| compound | symmetry | theory | remark | result | measured |
|---|---|---|---|---|---|
| Ge4SiSe6 | Cc | r²SCAN+rVV10 | - | dE_g/dP -88.0 meV/GPa; calculated bandgap volume deformation potential αV 2.02 eV; modulus of hydrostatic compression 23.0 GPa | - |
| Li8TaNb7O24 | R3 | r²SCAN | - | dE_g/dP 8.3 meV/GPa; calculated bandgap volume deformation potential αV -0.98 eV; modulus of hydrostatic compression 118 GPa | - |
| Ba2Ta3WO12 | R-3m | r²SCAN+U | - | dE_g/dP 28.2 meV/GPa; calculated bandgap volume deformation potential αV -2.86 eV; calculated hydrostatic deformation potential of the lowest direct gap (dE/d ln V) -2.50 eV; logarithmic volume derivative of the magnetic moment 0.09; modulus of hydrostatic compression 101 GPa | - |
| BaYCuTe3 | P2_1/m | r²SCAN+rVV10 | - | dE_g/dP -32.7 meV/GPa; calculated bandgap volume deformation potential αV 1.27 eV; calculated hydrostatic deformation potential of the lowest direct gap (dE/d ln V) 1.27 eV; modulus of hydrostatic compression 38.7 GPa | - |
| In2Ga4O9 | P-3c1 | r²SCAN | - | dE_g/dP 42.9 meV/GPa; calculated bandgap volume deformation potential αV -8.99 eV; calculated hydrostatic deformation potential of the lowest direct gap (dE/d ln V) -9.05 eV; modulus of hydrostatic compression 209 GPa | - |
| C12H12Cu3N8 | P-1 | r²SCAN+rVV10 | - | dE_g/dP -64.6 meV/GPa; calculated bandgap volume deformation potential αV 1.00 eV; calculated hydrostatic deformation potential of the lowest direct gap (dE/d ln V) 1.15 eV; modulus of hydrostatic compression 15.5 GPa | - |
| Ho3PON4 | I4/mcm | r²SCAN | 4f levels left out | dE_g/dP 2.8 meV/GPa; calculated bandgap volume deformation potential αV -0.54 eV; calculated hydrostatic deformation potential of the lowest direct gap (dE/d ln V) -1.61 eV; modulus of hydrostatic compression 195 GPa | - |
| Rb2ZnH4 | Pnma | r²SCAN | - | dE_g/dP 92.4 meV/GPa; calculated bandgap volume deformation potential αV -1.57 eV; calculated hydrostatic deformation potential of the lowest direct gap (dE/d ln V) -0.70 eV; modulus of hydrostatic compression 17.0 GPa | - |
| Cr3(PO4)2 | P-1 | r²SCAN+U | - | dE_g/dP -86.7 meV/GPa; calculated bandgap volume deformation potential αV 4.77 eV; logarithmic volume derivative of the magnetic moment 0.07; modulus of hydrostatic compression 55.0 GPa | - |
| C16H18O6 | P-1 | r²SCAN+rVV10 | - | dE_g/dP -187 meV/GPa; calculated bandgap volume deformation potential αV 2.31 eV; calculated hydrostatic deformation potential of the lowest direct gap (dE/d ln V) 1.17 eV; modulus of hydrostatic compression 12.3 GPa | - |
| Ba2BS6 | P2_1/c | r²SCAN+rVV10 | - | dE_g/dP -42.7 meV/GPa; calculated bandgap volume deformation potential αV 1.36 eV; calculated hydrostatic deformation potential of the lowest direct gap (dE/d ln V) 1.16 eV; modulus of hydrostatic compression 31.7 GPa | - |
| BaIrO5 | P-1 | r²SCAN | - | dE_g/dP -12.3 meV/GPa; calculated bandgap volume deformation potential αV 0.76 eV; calculated hydrostatic deformation potential of the lowest direct gap (dE/d ln V) 0.40 eV; logarithmic volume derivative of the magnetic moment 1.60; modulus of hydrostatic compression 61.8 GPa | - |
| BaMn(AsO4)2 | C2/m | r²SCAN+U | - | dE_g/dP 29.3 meV/GPa; calculated bandgap volume deformation potential αV -1.70 eV; calculated hydrostatic deformation potential of the lowest direct gap (dE/d ln V) -1.55 eV; logarithmic volume derivative of the magnetic moment 0.20; modulus of hydrostatic compression 57.8 GPa | - |
| AgGaSiSe4 | I-4 | r²SCAN+rVV10 | - | dE_g/dP 93.1 meV/GPa; calculated bandgap volume deformation potential αV -3.66 eV; calculated hydrostatic deformation potential of the lowest direct gap (dE/d ln V) -1.81 eV; modulus of hydrostatic compression 39.3 GPa | - |
| K2ZnP4O12 | Cc | r²SCAN | - | dE_g/dP 65.0 meV/GPa; calculated bandgap volume deformation potential αV -2.57 eV; calculated hydrostatic deformation potential of the lowest direct gap (dE/d ln V) -2.57 eV; modulus of hydrostatic compression 39.5 GPa | - |
| C12H18MnO14S2 | P-1 | r²SCAN+U+rVV10 | - | dE_g/dP -175 meV/GPa; calculated bandgap volume deformation potential αV 2.78 eV; calculated hydrostatic deformation potential of the lowest direct gap (dE/d ln V) 2.89 eV; logarithmic volume derivative of the magnetic moment 0.00; modulus of hydrostatic compression 16.0 GPa | - |
| C8H8ClCuN2 | P-1 | r²SCAN+rVV10 | - | dE_g/dP -97.3 meV/GPa; calculated bandgap volume deformation potential αV 1.22 eV; calculated hydrostatic deformation potential of the lowest direct gap (dE/d ln V) 1.17 eV; modulus of hydrostatic compression 12.6 GPa | - |
| CaAgGaF6 | P-31c | r²SCAN | - | dE_g/dP -50.2 meV/GPa; calculated bandgap volume deformation potential αV 1.90 eV; calculated hydrostatic deformation potential of the lowest direct gap (dE/d ln V) 1.90 eV; modulus of hydrostatic compression 37.7 GPa | - |
| SrTaO2N | C222_1 | r²SCAN | - | dE_g/dP 14.3 meV/GPa; calculated bandgap volume deformation potential αV -2.67 eV; calculated hydrostatic deformation potential of the lowest direct gap (dE/d ln V) -4.11 eV; modulus of hydrostatic compression 187 GPa | - |
| YInS3 | R-3 | r²SCAN | - | dE_g/dP 19.1 meV/GPa; calculated bandgap volume deformation potential αV -1.51 eV; calculated hydrostatic deformation potential of the lowest direct gap (dE/d ln V) -1.69 eV; modulus of hydrostatic compression 78.9 GPa | - |
| WP5O15 | P2_1/m | r²SCAN+U+rVV10 | - | dE_g/dP 34.1 meV/GPa; calculated bandgap volume deformation potential αV -1.17 eV; calculated hydrostatic deformation potential of the lowest direct gap (dE/d ln V) -1.17 eV; logarithmic volume derivative of the magnetic moment 0.03; modulus of hydrostatic compression 34.3 GPa | - |
| In4Te3 | Pnnm | r²SCAN+rVV10 | - | dE_g/dP -1.1 meV/GPa; calculated bandgap volume deformation potential αV 0.03 eV; calculated hydrostatic deformation potential of the lowest direct gap (dE/d ln V) 0.03 eV; modulus of hydrostatic compression 29.5 GPa | - |
| BaTiS3 | P21/m | r²SCAN+rVV10 | - | dE_g/dP -80.2 meV/GPa; calculated bandgap volume deformation potential αV 2.63 eV; calculated hydrostatic deformation potential of the lowest direct gap (dE/d ln V) 1.47 eV; modulus of hydrostatic compression 32.8 GPa | BaTiS3 (P63/mmc): bulk modulus = 55.4 GPa (powder, synchrotron XRD in a diamond anvil cell) |
| CsCu2Cl3 | Cmcm | r²SCAN+rVV10 | - | dE_g/dP 23.1 meV/GPa; calculated bandgap volume deformation potential αV -0.36 eV; calculated hydrostatic deformation potential of the lowest direct gap (dE/d ln V) -0.36 eV; modulus of hydrostatic compression 15.6 GPa | - |
| CaNF | C2/m | r²SCAN | - | dE_g/dP -32.0 meV/GPa; calculated bandgap volume deformation potential αV 2.44 eV; calculated hydrostatic deformation potential of the lowest direct gap (dE/d ln V) 2.03 eV; logarithmic volume derivative of the magnetic moment 0.28; modulus of hydrostatic compression 76.1 GPa | - |
| C10H11CdNO8 | P-1 | r²SCAN+rVV10 | - | dE_g/dP -169 meV/GPa; calculated bandgap volume deformation potential αV 3.99 eV; calculated hydrostatic deformation potential of the lowest direct gap (dE/d ln V) 3.92 eV; modulus of hydrostatic compression 23.6 GPa | - |
| CaSn(PO4)2 | C2/c | r²SCAN | - | dE_g/dP 69.8 meV/GPa; calculated bandgap volume deformation potential αV -4.88 eV; calculated hydrostatic deformation potential of the lowest direct gap (dE/d ln V) -4.86 eV; modulus of hydrostatic compression 69.8 GPa | - |
| K2CaZr(C2O4)4·8H2O | I-4 | r²SCAN+rVV10 | - | dE_g/dP 2.1 meV/GPa; calculated bandgap volume deformation potential αV -0.06 eV; calculated hydrostatic deformation potential of the lowest direct gap (dE/d ln V) -0.02 eV; modulus of hydrostatic compression 31.3 GPa | - |
| RhAsSe | Pca21 | r²SCAN | - | dE_g/dP 21.1 meV/GPa; calculated bandgap volume deformation potential αV -2.98 eV; calculated hydrostatic deformation potential of the lowest direct gap (dE/d ln V) -2.57 eV; modulus of hydrostatic compression 142 GPa | - |
| C40H24F4N2O8Rh2 | P-1 | r²SCAN+rVV10 | - | dE_g/dP -5.2 meV/GPa; calculated bandgap volume deformation potential αV 0.05 eV; calculated hydrostatic deformation potential of the lowest direct gap (dE/d ln V) 0.05 eV; modulus of hydrostatic compression 9.7 GPa | - |
| Mn3TeO6 | R-3 | r²SCAN+U | - | dE_g/dP 11.8 meV/GPa; calculated bandgap volume deformation potential αV -1.53 eV; calculated hydrostatic deformation potential of the lowest direct gap (dE/d ln V) -1.53 eV; logarithmic volume derivative of the magnetic moment 0.08; modulus of hydrostatic compression 130 GPa | - |
| Ag2SO4 | I-42m | r²SCAN | - | dE_g/dP -43.9 meV/GPa; calculated bandgap volume deformation potential αV 1.55 eV; calculated hydrostatic deformation potential of the lowest direct gap (dE/d ln V) 3.57 eV; modulus of hydrostatic compression 35.2 GPa | - |